Computed values

Task: estimate the rVV10 result for C3H3BrN2O3 in P21/m, No. 11.
Answer: arithmetic mean of the Voigt and Reuss shear moduli 6.78 GPa, isotropic Young's modulus in the Voigt–Reuss–Hill (VRH) scheme 17.58 GPa and ν (Hill average) 0.296

Q: What does MACE-MPA-0 (machine-learned potential) give for LiMgCoPb in F-43m, No. 216 (at the lattice parameters of LiMgPtPb)?
A: The arithmetic mean of the Voigt and Reuss shear moduli is 21.55 GPa, the isotropic Young's modulus in the Voigt–Reuss–Hill (VRH) scheme is 53.50 GPa, the elastic stiffness constant C11 is 55.40 GPa, the elastic stiffness constant C12 is 24.04 GPa, the elastic stiffness constant C44 is 26.66 GPa and the ν (Hill average) is 0.241.

Q: What does SevenNet-0 (machine-learned potential) give for Hf4BN3 in Pm-3m, No. 221?
A: The arithmetic mean of the Voigt and Reuss shear moduli is 124.5 GPa, the isotropic Young's modulus in the Voigt–Reuss–Hill (VRH) scheme is 325.6 GPa, the elastic stiffness constant C11 is 540.0 GPa, the elastic stiffness constant C12 is 152.8 GPa, the elastic stiffness constant C44 is 91.96 GPa and the ν (Hill average) is 0.307.

Task: estimate the PET-OMAD-S (machine-learned potential) result for Nb3CAs in Cmcm, No. 63.
Answer: arithmetic mean of the Voigt and Reuss shear moduli 76.79 GPa, isotropic Young's modulus in the Voigt–Reuss–Hill (VRH) scheme 202.6 GPa, ν (Hill average) 0.319, aggregate compressional wave velocity VP 5.881 km s⁻¹, vt (polycrystal) 3.033 km s⁻¹ and elastic Debye temperature θD 414.2 K

Q: What does DFT-LDA give for SrSbO3 in C2/m, No. 12?
A: The arithmetic mean of the Voigt and Reuss shear moduli is 45.55 GPa, the isotropic Young's modulus in the Voigt–Reuss–Hill (VRH) scheme is 123.2 GPa, the ν (Hill average) is 0.352, the aggregate compressional wave velocity VP is 5.753 km s⁻¹ and the vt (polycrystal) is 2.746 km s⁻¹.

Task: estimate the PET-OMat-S (machine-learned potential) result for Ti2MoAl3 in Cmmm.
Answer: arithmetic mean of the Voigt and Reuss shear moduli 66.02 GPa, isotropic Young's modulus in the Voigt–Reuss–Hill (VRH) scheme 169.3 GPa, ν (Hill average) 0.282, aggregate compressional wave velocity VP 6.754 km s⁻¹, vt (polycrystal) 3.719 km s⁻¹ and elastic Debye temperature θD 491.7 K

Q: What does MACE-MPA-0 (machine-learned potential) give for ordered GaP0.5As0.375Sb0.125 in P3m1, No. 156?
A: The arithmetic mean of the Voigt and Reuss shear moduli is 35.42 GPa, the isotropic Young's modulus in the Voigt–Reuss–Hill (VRH) scheme is 90.94 GPa, the elastic stiffness constant C11 is 113.2 GPa, the elastic stiffness constant C12 is 47.58 GPa, the elastic stiffness constant C13 is 39.59 GPa and the elastic stiffness constant C33 is 153.8 GPa.

Task: estimate the PET-OMat-S (machine-learned potential) result for Sc2HfAs3 in I4/mmm, No. 139.
Answer: arithmetic mean of the Voigt and Reuss shear moduli 57.15 GPa, isotropic Young's modulus in the Voigt–Reuss–Hill (VRH) scheme 143.3 GPa, elastic stiffness constant C11 167.5 GPa, elastic stiffness constant C12 90.80 GPa, elastic stiffness constant C13 31.26 GPa and elastic stiffness constant C33 232.1 GPa

Task: estimate the PET-OMat-S (machine-learned potential) result for Sc3In3Sb2S4 in P-1, No. 2.
Answer: arithmetic mean of the Voigt and Reuss shear moduli 21.60 GPa, isotropic Young's modulus in the Voigt–Reuss–Hill (VRH) scheme 55.25 GPa, ν (Hill average) 0.279, aggregate compressional wave velocity VP 3.860 km s⁻¹, vt (polycrystal) 2.137 km s⁻¹ and elastic Debye temperature θD 242.7 K

Q: What does PET-MAD-S 1.6 (machine-learned potential) give for CuSiP2 in I-42d, No. 122?
A: The arithmetic mean of the Voigt and Reuss shear moduli is 26.11 GPa, the isotropic Young's modulus in the Voigt–Reuss–Hill (VRH) scheme is 71.63 GPa, the elastic stiffness constant C11 is 112.9 GPa, the elastic stiffness constant C12 is 92.46 GPa, the elastic stiffness constant C13 is 75.75 GPa and the elastic stiffness constant C33 is 123.1 GPa.

Task: estimate the r2SCAN meta-GGA result for ordered Cd0.2Hg0.8Se in I-4, No. 82.
Answer: arithmetic mean of the Voigt and Reuss shear moduli 13.85 GPa, isotropic Young's modulus in the Voigt–Reuss–Hill (VRH) scheme 38.06 GPa, elastic stiffness constant C11 65.17 GPa, elastic stiffness constant C12 40.51 GPa, elastic stiffness constant C13 45.43 GPa and elastic stiffness constant C33 60.03 GPa

Q: What does PET-MAD-S 1.6 (machine-learned potential) give for CsPF4 in C2, No. 5?
A: The arithmetic mean of the Voigt and Reuss shear moduli is 3.92 GPa, the isotropic Young's modulus in the Voigt–Reuss–Hill (VRH) scheme is 10.82 GPa, the ν (Hill average) is 0.380, the aggregate compressional wave velocity VP is 2.514 km s⁻¹, the vt (polycrystal) is 1.105 km s⁻¹ and the elastic Debye temperature θD is 135.3 K.

Task: estimate the r2SCAN meta-GGA result for Cd5HgSe4Te2 in P3m1, No. 156.
Answer: arithmetic mean of the Voigt and Reuss shear moduli 14.09 GPa, isotropic Young's modulus in the Voigt–Reuss–Hill (VRH) scheme 38.42 GPa, elastic stiffness constant C11 66.93 GPa, elastic stiffness constant C12 39.70 GPa, elastic stiffness constant C13 32.93 GPa and elastic stiffness constant C33 76.53 GPa

Q: What does MACE-MPA-0 (machine-learned potential) give for Fe3Se in Cmcm, No. 63?
A: The arithmetic mean of the Voigt and Reuss shear moduli is 30.92 GPa, the isotropic Young's modulus in the Voigt–Reuss–Hill (VRH) scheme is 82.64 GPa, the ν (Hill average) is 0.336, the aggregate compressional wave velocity VP is 3.998 km s⁻¹, the vt (polycrystal) is 1.985 km s⁻¹ and the elastic Debye temperature θD is 281.8 K.

Task: estimate the SevenNet-l3i5+D3(BJ) (machine-learned potential) result for Sc2CI2 in R-3m, No. 166 (starting from the C2/m structure).
Answer: arithmetic mean of the Voigt and Reuss shear moduli 25.63 GPa, isotropic Young's modulus in the Voigt–Reuss–Hill (VRH) scheme 67.29 GPa, structural energy difference relative to the P-3m1 form -1.21 meV/atom and ν (Hill average) 0.313

Q: What does MACE-MPA-0 (machine-learned potential) give for Eu2NiCuAs2 in P-6m2, No. 187?
A: The arithmetic mean of the Voigt and Reuss shear moduli is 37.54 GPa, the isotropic Young's modulus in the Voigt–Reuss–Hill (VRH) scheme is 94.74 GPa, the elastic stiffness constant C11 is 143.0 GPa, the elastic stiffness constant C12 is 55.74 GPa, the elastic stiffness constant C13 is 33.24 GPa and the elastic stiffness constant C33 is 89.51 GPa.

Q: What does MACE-MPA-0 (machine-learned potential) give for ScAl2CNO in R-3m, No. 166?
A: The arithmetic mean of the Voigt and Reuss shear moduli is 118.2 GPa, the isotropic Young's modulus in the Voigt–Reuss–Hill (VRH) scheme is 292.3 GPa, the elastic stiffness constant C11 is 369.0 GPa, the elastic stiffness constant C12 is 122.8 GPa, the elastic stiffness constant C13 is 95.32 GPa and the elastic stiffness constant C33 is 306.4 GPa.

Q: What does PET-OMAD-S (machine-learned potential) give for Pb3Cd2Sn3S8 in Cm, No. 8?
A: The arithmetic mean of the Voigt and Reuss shear moduli is 22.70 GPa, the isotropic Young's modulus in the Voigt–Reuss–Hill (VRH) scheme is 60.61 GPa, the ν (Hill average) is 0.335, the aggregate compressional wave velocity VP is 3.757 km s⁻¹, the vt (polycrystal) is 1.870 km s⁻¹ and the elastic Debye temperature θD is 218.6 K.

Q: What does MACE-MPA-0 (machine-learned potential) give for SnO2 in I-42d, No. 122?
A: The arithmetic mean of the Voigt and Reuss shear moduli is 9.32 GPa, the isotropic Young's modulus in the Voigt–Reuss–Hill (VRH) scheme is 24.51 GPa, the elastic stiffness constant C11 is 43.88 GPa, the elastic stiffness constant C12 is 5.39 GPa, the elastic stiffness constant C13 is 18.62 GPa and the elastic stiffness constant C33 is 26.88 GPa.
Experimentally, SnO2 (P42/mnm) has a shear modulus of 98 GPa (polycrystal, ultrasonic) and a Young's modulus of 263 GPa (298 K).

Q: What does PET-OMat-S (machine-learned potential) give for Ca3Ag2Ga in P4/mmm, No. 123?
A: The arithmetic mean of the Voigt and Reuss shear moduli is 19.92 GPa, the isotropic Young's modulus in the Voigt–Reuss–Hill (VRH) scheme is 50.61 GPa, the elastic stiffness constant C11 is 56.92 GPa, the elastic stiffness constant C12 is 24.96 GPa, the elastic stiffness constant C13 is 27.72 GPa and the elastic stiffness constant C33 is 56.33 GPa.

Q: What does r2SCAN meta-GGA give for hexagonal Mg3BN3?
A: The arithmetic mean of the Voigt and Reuss shear moduli is 42.51 GPa, the isotropic Young's modulus in the Voigt–Reuss–Hill (VRH) scheme is 113.1 GPa, the elastic stiffness constant C11 is 171.1 GPa, the elastic stiffness constant C12 is 90.27 GPa and the elastic stiffness constant C13 is 58.45 GPa.

Task: estimate the SevenNet-0 (machine-learned potential) result for CaZrP2O8 in C2/m.
Answer: arithmetic mean of the Voigt and Reuss shear moduli 39.66 GPa, isotropic Young's modulus in the Voigt–Reuss–Hill (VRH) scheme 97.03 GPa, ν (Hill average) 0.223, aggregate compressional wave velocity VP 5.856 km s⁻¹, vt (polycrystal) 3.496 km s⁻¹ and elastic Debye temperature θD 481.5 K

Q: What does SevenNet-0 (machine-learned potential) give for ordered Nb3Al0.5Ga0.5 in Amm2, No. 38?
A: The arithmetic mean of the Voigt and Reuss shear moduli is 18.50 GPa, the isotropic Young's modulus in the Voigt–Reuss–Hill (VRH) scheme is 53.46 GPa, the ν (Hill average) is 0.445, the aggregate compressional wave velocity VP is 4.910 km s⁻¹, the vt (polycrystal) is 1.551 km s⁻¹ and the elastic Debye temperature θD is 202.0 K.

Task: estimate the PET-OMat-S+D3(BJ) (machine-learned potential) result for In2Ga5Sb7 in R3m, No. 160.
Answer: arithmetic mean of the Voigt and Reuss shear moduli 24.53 GPa, isotropic Young's modulus in the Voigt–Reuss–Hill (VRH) scheme 62.70 GPa, elastic stiffness constant C11 83.55 GPa, elastic stiffness constant C12 30.34 GPa, elastic stiffness constant C13 25.87 GPa and elastic stiffness constant C33 92.90 GPa

Q: What does vdW-DF2 give for antiperovskite Sr3SnO?
A: The arithmetic mean of the Voigt and Reuss shear moduli is 33.02 GPa, the isotropic Young's modulus in the Voigt–Reuss–Hill (VRH) scheme is 78.76 GPa, the elastic stiffness constant C11 is 82.39 GPa, the elastic stiffness constant C12 is 22.88 GPa, the elastic stiffness constant C44 is 35.39 GPa and the ν (Hill average) is 0.193.

Q: What does MACE-MPA-0 (machine-learned potential) give for ZrGeO4 in I41/amd, No. 141?
A: The arithmetic mean of the Voigt and Reuss shear moduli is 76.68 GPa, the isotropic Young's modulus in the Voigt–Reuss–Hill (VRH) scheme is 202.6 GPa, the elastic stiffness constant C11 is 320.9 GPa, the elastic stiffness constant C12 is 69.29 GPa, the elastic stiffness constant C13 is 135.8 GPa and the elastic stiffness constant C33 is 407.3 GPa.

Q: What does SevenNet-0 (machine-learned potential) give for Zn3CuSe4 in P-43m, No. 215?
A: The arithmetic mean of the Voigt and Reuss shear moduli is 16.57 GPa, the isotropic Young's modulus in the Voigt–Reuss–Hill (VRH) scheme is 45.48 GPa, the elastic stiffness constant C11 is 70.34 GPa, the elastic stiffness constant C12 is 53.87 GPa, the elastic stiffness constant C44 is 26.38 GPa and the ν (Hill average) is 0.372.

Q: What does MACE-MPA-0 (machine-learned potential) give for HgZn3Se2Te2 in R3m?
A: The arithmetic mean of the Voigt and Reuss shear moduli is 18.25 GPa, the isotropic Young's modulus in the Voigt–Reuss–Hill (VRH) scheme is 48.15 GPa, the elastic stiffness constant C11 is 72.10 GPa, the elastic stiffness constant C12 is 31.54 GPa, the elastic stiffness constant C13 is 26.99 GPa and the elastic stiffness constant C33 is 85.14 GPa.

Task: estimate the SevenNet-0 (machine-learned potential) result for MgTaPd6 in P4/mmm.
Answer: arithmetic mean of the Voigt and Reuss shear moduli 41.34 GPa, isotropic Young's modulus in the Voigt–Reuss–Hill (VRH) scheme 113.2 GPa, elastic stiffness constant C11 186.0 GPa, elastic stiffness constant C12 123.2 GPa, elastic stiffness constant C13 124.1 GPa and elastic stiffness constant C33 178.9 GPa

Q: What does PET-MAD-S 1.6 (machine-learned potential) give for Pd6AuAg in P4/mmm, No. 123 (at the lattice parameters of Pd6AuCu)?
A: The arithmetic mean of the Voigt and Reuss shear moduli is 50.29 GPa, the isotropic Young's modulus in the Voigt–Reuss–Hill (VRH) scheme is 138.5 GPa, the elastic stiffness constant C11 is 222.9 GPa, the elastic stiffness constant C12 is 167.8 GPa, the elastic stiffness constant C13 is 170.5 GPa and the elastic stiffness constant C33 is 222.6 GPa.

Q: What does DFT (PBEsol) give for LaTlSeTe in R3m?
A: The arithmetic mean of the Voigt and Reuss shear moduli is 18.66 GPa, the isotropic Young's modulus in the Voigt–Reuss–Hill (VRH) scheme is 47.57 GPa, the elastic stiffness constant C11 is 61.66 GPa, the elastic stiffness constant C12 is 19.78 GPa and the elastic stiffness constant C13 is 26.17 GPa.

Q: What does DFT (PBEsol) give for Cs2NaInBr6 in Fm-3m?
A: The arithmetic mean of the Voigt and Reuss shear moduli is 9.58 GPa, the isotropic Young's modulus in the Voigt–Reuss–Hill (VRH) scheme is 24.51 GPa, the elastic stiffness constant C11 is 37.09 GPa, the elastic stiffness constant C12 is 9.20 GPa and the elastic stiffness constant C44 is 7.42 GPa.